First-principles data

Q: What does PBE0@PBE give for K3Cl2Br (space group Immm)?
A: The calculated band gap Eg is 6.56 eV.

Task: estimate the DFT (PBEsol) result for a WMoN2(100) slab (space group Imm2) (7.1 Å thick layer).
Answer: surface energy γ 2.23 J/m2

Task: estimate the WC result for a (10-11) film of Te (about 15 Å thick, with Se for the outermost Te).
Answer: calculated band gap Eg 0.00 eV

Task: estimate the DFT (PBEsol) result for Rb2Ag8Te3Se3 (space group Pmm2).
Answer: density 6.829 g/cm³, average nearest-neighbor distance 2.796 angstrom, lattice parameter along the a axis 4.337 angstrom, b-axis length 10.57 angstrom, lattice parameter c 8.769 angstrom and mean Rb–neighbor distance (4 nearest neighbors) 3.527 angstrom

Task: estimate the DFT (r2SCAN) result for the (100) surface of RuSeTe (space group Pmn21) (7.9 Å film).
Answer: E_vac − E_VBM 4.95 eV

Task: estimate the DFT (PBE) result for Ga substituting for Si (next to 2 Ni, 1 Pd and 4 Pt) in Pt3Pd2Ni3Si4 (space group Pm) (1 in 8).
Answer: lattice parameter along the a axis 6.249 angstrom, b-axis length 3.619 angstrom, lattice parameter c 7.239 angstrom, average distance from the dopant site to its 7 nearest neighbors 2.511 angstrom and relative change in mean atomic volume 0.795 %

Task: estimate the HSE06@PBE result for the (11-20) surface of GeSi5 (space group P3m1) (5.8 Å film, hydrogen-capped).
Answer: E_vac − E_VBM 5.21 eV

Q: What does revPBE give for a (001) film of Li2AgSn2 (about 10 Å thick (on the ordered crystal's own axes))?
A: The work function is 3.82 eV.

Q: What does PBE+D3 give for a chalcopyrite CuInSe2(110) slab (space group I-42d) (8.3 Å thick layer) (remark: doubtful: it includes the strain energy of another functional's geometry)?
A: The surface energy γ is 0.63 J/m2.

Task: estimate the DFT (PBE) result for InGaAsSb (space group Pmm2).
Answer: lattice parameter along the a axis 4.377 angstrom, b-axis length 4.403 angstrom, lattice parameter c 12.39 angstrom, density 5.302 g/cm³, average nearest-neighbor distance 2.657 angstrom and shortest nearest-neighbor distance 2.562 angstrom

Q: What does DFT (r2SCAN) give for ScVC2 (space group R-3m)?
A: The D(E) averaged from about 0.4 eV below to about 0.4 eV above EF is 0.222 states/eV per atom.

Task: estimate the HSEsol result for a sheet of BiSb3Te6 (space group Cm) (1-layer).
Answer: electron affinity χ 4.26 eV

Task: estimate the DFT (r2SCAN) result for the (001) facet of carobbiite (KF) (21.3 Å thick layer).
Answer: E_vac − E_VBM 6.38 eV
Experiment gives KF (Fm-3m) an ionisation energy of 10.44 eV (photoelectric threshold).

Task: estimate the PW91 result for a rutile TiO2(110) slab (16.2 Å thick layer) (remark: doubtful: it includes the strain energy of another functional's geometry).
Answer: surface energy γ 0.55 J/m2
Experiment gives TiO2 (rutile, P42/mnm) a mean surface energy of 2.2 J/m² (calorimetry).

Task: estimate the r2SCAN+D3(BJ) result for the (001) surface of α-cristobalite SiO2 (space group P41212) (8.7 Å film).
Answer: E_vac − E_VBM 8.45 eV
In experiments on SiO2 (amorphous), the ionisation energy is 9.4 eV.

Task: estimate the DFT (PBE) result for a TiZr2N3(10-10) slab (space group P-3m1) (5.5 Å thick layer).
Answer: work function 3.58 eV

Q: What does PET-MAD-S 1.6 (machine-learned potential) give for Ti2HfCN2 (space group I4/mmm)?
A: The bulk modulus B0 is 258 GPa.

Q: What does hybrid DFT (HSE06) give for a SnGeSi(010) slab (space group Cm) (6.3 Å layer with hydrogen surface passivation)?
A: The calculated band gap Eg is 2.04 eV.

Task: estimate the DFT (PBE) result for a WSiC2(10-10) slab (space group P6_3mc) (8.1 Å thick layer).
Answer: work function 4.35 eV

Q: What does DFT (PBE) give for an O_i⁰ center in monoclinic HfO2 (space group P2_1/c) (supercell size: 24 atoms)?
A: The maximum atomic displacement in the host lattice is 0.679 angstrom.

Q: What does DFT (PBE) give for B substituting for Si in Cr2SiO4 (space group Fdd2) (1 in 4)?
A: The total spin moment per cell is 0.999 μB and the maximum site-projected spin moment is 3.540 μB.

Q: What does PBE+D3(BJ) give for a Se_S center in 1T-TaS2 (1/18 substitution)?
A: The substitution energy is 0.57 eV.

Task: estimate the DFT (PBEsol) result for a Ge_Al center (site 1 of 2) in Nb3Mo3Al2 (space group Pmm2) (x_Ge = 25%).
Answer: lattice parameter along the a axis 5.017 angstrom, b-axis length 5.026 angstrom, lattice parameter c 5.024 angstrom, average distance from the dopant site to its 12 nearest neighbors 2.806 angstrom and relative change in mean atomic volume -0.433 %

Task: estimate the DFT (r2SCAN) result for the (111) surface of fluorite-type CoSi2 (space group Fm-3m) (12.3 Å film).
Answer: D(E) averaged from about 0.2 eV below to about 0.2 eV above EF 0.496 states/eV per atom

Task: estimate the DFT (PBE) result for a sheet of SnPt2Se6 (space group C2/m) (2L).
Answer: E_vac − E_VBM 5.07 eV

Q: What does DFT (r2SCAN) give for SmCd (space group Pm-3m)?
A: The net magnetization is 2.97 Bohr magnetons per atom.
In experiments on it, the saturation moment per atom is 0.025 μB (polycrystal, 77 K, magnetization).

Task: estimate the DFT (r2SCAN) result for SnGe2Si2 (space group Cm).
Answer: D(E) averaged from about 0.4 eV below to about 0.4 eV above EF 0.073 states/eV per atom

Task: estimate the DFT-LDA result for a SnC(11-20) slab (space group P3m1) (5.3 Å thick layer).
Answer: D(E) averaged from about 0.2 eV below to about 0.2 eV above EF 0.423 states/eV per atom

Task: estimate the DFT (r2SCAN) result for a Sb_Si center in Zn2SiO4 phase II (1/4 substitution) (remark: doubtful: it includes the strain energy of another functional's geometry).
Answer: substitution energy 6.50 eV

Q: What does r2SCAN+D3(BJ)-ATM give for MoSeTe (space group Pnma)?
A: The directionally averaged hole effective mass (harmonic mean) is 1.241 m0.

Task: estimate the DFT (PBE) result for a TaSiAs(100) slab (space group P4/nmm) (7.0 Å thick layer).
Answer: surface energy γ 1.88 J/m2

Task: estimate the DFT (PBE) result for a V_O⁰ center in YZnAsO (space group P4/nmm) (supercell size: 32 atoms).
Answer: average outward breathing displacement of the defect's nearest neighbours 0.044 angstrom and maximum atomic displacement in the host lattice 0.052 angstrom